Simulation summary

DFT-LDA gives the (100) facet of C54 TiSi2 (Fddd, no. 70) (6.0 Å slab) (remark: doubtful: it includes the strain energy of another functional's geometry) a surface energy of 2.50 J/m2.

DFT (PBE) predicts that the (110) surface of HfTi2N3 (I4/mmm) (6.5 Å film) has a work function of 2.57 eV.

vdW-DF-C09 predicts that a neutral nitrogen monovacancy (site 4 of 5) in Ga6N5As (P3m1, no. 156) (36-atom host supercell, chemical potentials taken from the elemental phases) (remark: doubtful: it includes the strain energy of another functional's geometry) has a formation energy of 3.96 eV.

DFT (PBEsol) predicts that Cd substituting for Li (next to 6 Ag, 2 Li and 4 Sn) in Li3Ag3Sn2 (Pmmm) (1 in 12) has a density of states within about 0.4 eV of the Fermi level of 0.301 states/eV per atom.

SevenNet-0+D3(BJ) (machine-learned potential) gives a two-dimensional structure of Mg2ClBr3 (P2/m, no. 10) (1 monolayer) a formation energy of -1.78 eV/atom.

DFT-LDA predicts that the (11-20) facet of InGa2Al2Sb5 (R3m, no. 160) (8.9 Å slab) has an electron affinity of 4.10 eV.

As measured, SiO2 (phase not stated) has an electron affinity of 0.9 eV. PBE+D3 predicts that the (001) surface of alpha-cristobalite SiO2 (P41212) (7.0 Å film) has an electron affinity of 3.86 eV.

rev-vdW-DF2 gives the (100) facet of SnPb2CGe2 (I-4m2, no. 119) (8.3 Å slab) a calculated band gap of 0.00 eV.

SCAN predicts that a two-dimensional structure of SnGeSe3S has an ionization energy of 6.13 eV.

DFT (PBE) predicts that Al3N2P (P3m1, no. 156) has a bulk modulus of 124 GPa.

DFT (PBEsol) gives the (11-20) facet of ScInN2 (R-3m, no. 166) (9.8 Å slab) a mean distance to the nearest neighbour of 2.155 Å, a distance between the film's outermost nuclei of 8.043 Å and a shortest distance between two atoms of 2.066 Å.

In experiments on ZrSi (Pnma), the volume is 17.41 Å³/atom (diffraction). DFT (PBEsol) predicts that alpha-ZrSi (Pnma) has a volume of 17.3 Å³/atom.

r2SCAN+D3(BJ) gives substitutional indium on the magnesium site in orthorhombic MgGeN2 (substituted fraction x = 1/8) (remark: doubtful: it includes the strain energy of another functional's geometry) a substitution energy of 4.15 eV.

DFT-LDA predicts that a (11-20)-oriented film of GaAlN2 (around 8 angstroms thick, outermost aluminum swapped out for yttrium) has an electron affinity of 2.29 eV.

r2SCAN+D3(BJ) predicts that W3MoS4TeSe3 (Pm, no. 6) has a volume of 19.8 Å³/atom.

PBE+D3 predicts that K2Na3Ag3Se4 (Cm, no. 8) (remark: doubtful) has a hole mass (harmonic mean over directions) of 0.850 m_e.

DFT (PBE) gives Co2NiSi6 (I4/mmm, no. 139) (remark: doubtful: it includes the strain energy of another functional's geometry) a formation energy of -0.44 eV/atom.

DFT (PBE) gives MoPAs (Cmc21, no. 36) a lattice constant a of 3.205 Å, a lattice constant b of 11.56 Å, a lattice constant c of 5.176 Å, a density of 6.993 g/cm³, a mean distance to the nearest neighbour of 2.372 Å and a shortest distance between two atoms of 2.316 Å.

DFT (PBEsol) predicts that substitutional oxygen on the nitrogen site (next to 6 Sc) in Sc2InN3 (P-3m1, no. 164) (substituted fraction x = 1/12) has a lattice constant a of 3.211 Å, a lattice constant c of 7.787 Å, a mean distance from the doped site to its 6 nearest neighbours of 2.286 Å and a change in volume per atom of -0.203 %.

MACE-MPA-0 (machine-learned potential) gives TiNbO4 (Imm2) a volume of 18.8 Å³/atom.

DFT (PBE) predicts that SiGe (Amm2, no. 38) ((100) biaxial strain ε = -1.2% (a {110} plane of the underlying cubic structure)) has a lattice constant a of 3.997 Å, a lattice constant b of 7.839 Å and a lattice constant c of 11.08 Å.

DFT (PBEsol) predicts that the (0001) facet of Li2AgP (P63/mmc, no. 194) (15.2 Å slab) has a work function of 2.00 eV.

DFT (PBEsol) predicts that the (11-20) facet of rhombohedral Al4C3 (8.4 Å slab) has an electron affinity of 3.86 eV.

SevenNet-l3i5 (machine-learned potential) predicts that Ge2SiCN4O2 (P1) has a bulk modulus of 106 GPa.

PBE+D3(BJ) gives tetragonal SnO (at a (001) biaxial strain of -0.75%) a density of states within about 0.4 eV of the Fermi level of 0.050 states/eV per atom.

DFT (PBEsol) gives GeSiO4 (C2221, no. 20) a hole mass (harmonic mean over directions) of 2.598 m_e.

LDA (VWN) gives the (001) facet of orthorhombic PtSi (Pnma, no. 62) (12.0 Å slab) (remark: doubtful: it includes the strain energy of another functional's geometry) a surface energy of 1.81 J/m2.

PET-MAD-S 1.6 (machine-learned potential) gives TaMoS4 (C2/m, no. 12) (remark: doubtful: it includes the strain energy of another functional's geometry) a formation energy of -1.11 eV/atom.

optB88-vdW predicts that the (100) facet of TiNiGe2 (Pmn21, no. 31) (5.8 Å slab) has a density of states within about 0.2 eV of the Fermi level of 0.782 states/eV per atom.

HSE06@PBE predicts that a two-dimensional structure of β-GaS (P63/mmc, no. 194) (2-layer-thick film) has an electron affinity of 3.67 eV.

DFT (PBE) predicts that Cl substituting for Se in Cd2SeTe (P-4m2) (1 in 8) has a lattice constant a of 4.572 Å, a lattice constant c of 6.388 Å, a mean distance from the doped site to its 4 nearest neighbours of 2.931 Å and a change in volume per atom of 1.382 %.

As measured, the (10-10) surface of ZnO (P63mc) has an electron affinity of 4.6 eV (single crystal, (10-10) face, sputtered and annealed, extrapolated to time zero after annealing, ARUPS). PBE+D4 predicts that the (10-10) surface of wurtzite ZnO (P63mc) (5.7 Å film) has an electron affinity of 4.53 eV.